Calculated properties

Task: estimate the DFT-HSE06 result for ordered Hf0.5Zr0.25Ti0.25O2 [#25].
Answer: theoretical band gap 3.88 eV

Q: What does HSE06@PBE give for ordered Hf0.5Zr0.5O2 [#123] (at 2 GPa)?
A: The theoretical band gap is 5.24 eV.

Q: What does rev-vdW-DF2 give for ordered SrZr0.5Ti0.5O3 [#87] ([110] axis strained uniaxially by -1.5%)?
A: The theoretical band gap is 2.65 eV.

Task: estimate the DFT (LDA) result for Hf4VTa5Si6 [P3].
Answer: theoretical band gap 0.00 eV

Task: estimate the DFT-PBEsol result for CuZnSSe [P3m1] (+1% biaxial strain in the (10-10) plane).
Answer: theoretical band gap 0.00 eV

Task: estimate the DFT-PBEsol result for ordered TiSe0.5S0.5 [#44] (ε_biax = -0.75% in the (100) plane).
Answer: theoretical band gap 0.00 eV

Q: What does DFT-PBEsol give for SiWO5 [#107]?
A: The theoretical band gap is 1.59 eV.

Experimentally, unstrained RhNaO2 (R-3m) has a band gap of 1.8 eV (298 K, UV-vis diffuse reflectance).
Task: estimate the HSE06@PBE result for O3-RhNaO2 (ε_biax = +3% in the (0001) plane).
Answer: theoretical band gap 2.71 eV

Q: What does DFT (LDA) give for GaIn2Te3 [#164]?
A: The theoretical band gap is 0.00 eV.

Task: estimate the DFT-r2SCAN result for MgZn4S5 [R3m] (-1.2% uniaxial strain along [11-20]).
Answer: theoretical band gap 2.80 eV

Task: estimate the r2SCAN+D3(BJ) result for ordered InTe0.5Se0.5 [#187].
Answer: theoretical band gap 0.40 eV

Task: estimate the DFT-PBE result for TaKO2S [#99].
Answer: theoretical band gap 2.29 eV